First-principles data

* tetragonal PbTiO3 [P4mm], +0.5% biaxial strain in the (001) plane: PBE (remark: without LO-TO splitting) highest zone-center phonon 748 cm⁻¹; vs experimental value: unstrained PbTiO3 (tetragonal perovskite, P4mm): highest zone-centre phonon = 626.8 cm⁻¹ (ceramic, 300 K, unpolarised Raman)
* trigonal MnHgPI [P3m1]: PBE (remark: doubtful) density of states within about 0.2 eV of the Fermi level 0.259 states/eV per atom, spin polarisation near the Fermi level 57.04 %